Simulation summary

At the DFT-HSE06 level, HfCuN2 (P3m1) (remark: without LO-TO splitting) shows a highest Γ-point phonon frequency of 649 1/cm.
At the DFT-PBEsol level, SiC (P3m1) (biaxially strained by +3% in the (11-20) plane) (remark: without LO-TO splitting) shows a highest Γ-point phonon frequency of 859 1/cm. When unstrained SiC (3-layer polytype, F-43m) is measured, the highest zone-centre phonon is 795 cm⁻¹ (Raman).
At the DFT-r2SCAN level, AuNiPdTi (I-4m2) (remark: without LO-TO splitting) shows a highest Γ-point phonon frequency of 229 1/cm.
According to DFT-r2SCAN, SnMg2SiN4 (I-42m) (under uniaxial strain of -4.5% in the [100] direction, other dimensions fixed) (remark: without LO-TO splitting) has a highest Γ-point phonon frequency of 834 1/cm.